formula & symmetry & case & functional & remark & result & observed \\
\hline
Sn3GeO8 & Cmmm, no. 65 & - & DFT (PBEsol) & doubtful: it includes the strain energy of another functional's geometry & energy relative to the Immm order -4.685 meV/atom & - \\
Pb2ZrTiO6 & Fm-3m, no. 225 & - & DFT (LDA) & - & volume 13 Å³ per atom & - \\
PbMnAs2 & R3m, no. 160 & under an applied pressure of 4 GPa & PET-OMat-S (machine-learned potential) & - & volume 23 Å³ per atom & - \\
NaBaZrBiO6 & P4/nmm & -1.5% uniaxial strain along [110] & MACE-MPA-0 (machine-learned potential) & - & volume 15 Å³ per atom & - \\
WS3 & P6/mmm & - & vdW-DF-C09 & - & density of states within about 0.4 eV of the Fermi level 0.557 states/eV per atom & - \\
TaAl3 & Cmmm, no. 65 & - & DFT (PBEsol) & - & density of states within about 0.2 eV of the Fermi level 0.493 states/eV per atom; mean Fermi velocity 5.486 10⁵ m/s & - \\
CoCO3 & R-3c & spins ferromagnetic & TPSS & - & calculated band gap 1.1 eV & - \\
Al3P2As & P3m1, no. 156 & - & DFT (PBEsol) & - & lowest optical phonon at the zone centre (negative if imaginary) 74.32 cm⁻¹; mean electronic relative permittivity 8.702 & - \\
MnCuZnAl & P4mm, no. 99 & - & MACE-MPA-0 (machine-learned potential) & - & lowest optical phonon at the zone centre (negative if imaginary) 130.9 cm⁻¹ & - \\
Ga2SbAs & Pmm2 & +2% biaxial strain in the (001) plane, other dimensions held & vdW-DF & - & calculated band gap 0.0 eV & unstrained GaAs0.5Sb0.5 (alloy, F-43m): band gap = 0.81 eV \\
InAl2P3 & P3m1, no. 156 & lattice parameters set to InAl2As3 values & HSE06@PBE & - & calculated smallest direct gap 1.983 eV & - \\
alpha-Sn & - & - & MACE-MPA-0 (machine-learned potential) & without LO-TO splitting & highest zone-center phonon 158 cm⁻¹ & Sn (alpha (diamond cubic), Fd-3m): highest zone-centre phonon = 196.7 cm⁻¹ (film, 300 K, Raman mapping) \\
alpha′-Ag3In & Pm-3m & - & revPBE & - & mean Fermi velocity 11.64 10⁵ m/s & - \\
RbSr3AsSe2 & P4/mmm, no. 123 & (001)-plane biaxial strain: -3%, cell clamped out of plane & AM05 & - & density of states within about 0.2 eV of the Fermi level 0.234 states/eV per atom; energy relative to the unstrained cell 16.49 meV/atom; mean in-plane stress, positive in tension -2.573 GPa & - \\
ZrSiS & P4/nmm, no. 129 & - & DFT (PBE) & - & lattice constant a 3.550 Å; lattice constant c 8.170 Å; density 4.883 g/cm³; mean distance to the nearest neighbour 2.614 Å; shortest distance from Si to its first shell of neighbours 2.510 Å; longest distance from Si to its first shell of neighbours 2.819 Å & a = 3.544 Å (tetragonal), density = 4.96 g/cm³ (tetragonal, calculated from X-ray cell) \\
InAl2N3 & Cm, no. 8 & (010) biaxial strain, ε = -1.2% & PBE0@PBE & - & calculated band gap 3.7 eV & - \\
K3NaCr2O8 & P-3m1 & -1% uniaxial strain along [0001] & DFT (PBE) & without LO-TO splitting & highest zone-center phonon 963 cm⁻¹ & unstrained K3NaCr2O8 (P-3m1): highest zone-centre phonon = 943.5 cm⁻¹ (powder, 297 K, infrared absorption) \\
Pt3Fe & Pm-3m & on the lattice of Ni3Fe & DFT (LDA) & - & magnetic moment 0.7 μB per atom & unstrained Pt3Fe (disordered fcc, Fm-3m): saturation moment per atom = 1 μB (disordered by cold working, low temperature) \\
Co2PtNiAs2 & P-62m, no. 189 & - & DFT (LDA) & doubtful & density of states within about 0.4 eV of the Fermi level 0.781 states/eV per atom & - \\
rock-salt HfC & Fm-3m, no. 225 & (001) biaxial strain, ε = +1% & DFT (PBEsol) & - & density of states within about 0.2 eV of the Fermi level 0.144 states/eV per atom; energy relative to the unstrained cell 4.359 meV/atom; mean in-plane stress, positive in tension 5.722 GPa & - \\
Sn5Ga3 & C2/m, no. 12 & lattice parameters set to In5Ga3 values & DFT (LDA) & - & density of states at the Fermi level 0.469 states/eV per atom & - \\
GeSi2 & Imm2, no. 44 & - & GFN1-xTB (tight binding) & - & volume 23 Å³ per atom & - \\
InAlO3 & R-3c, no. 167 & - & DFT (PBE) & - & volume 10 Å³ per atom & - \\
anti-CdI2-type Ag2O & - & uniaxial [11-20] strain of +2% & DFT (PBE) & - & lattice constant a 3.200 Å; lattice constant c 4.948 Å; density 8.662 g/cm³; mean distance to the nearest neighbour 2.338 Å; shortest distance from Ag to its first shell of neighbours 2.338 Å; longest distance from Ag to its first shell of neighbours 2.347 Å & Ag2O (CdI2 type, P-3m1): a = 3.072, c = 4.941 Å (phase obtained at high temperature and pressure); unstrained Ag2O (Pn-3m): density = 7.14 g/cm³ (298 K) \\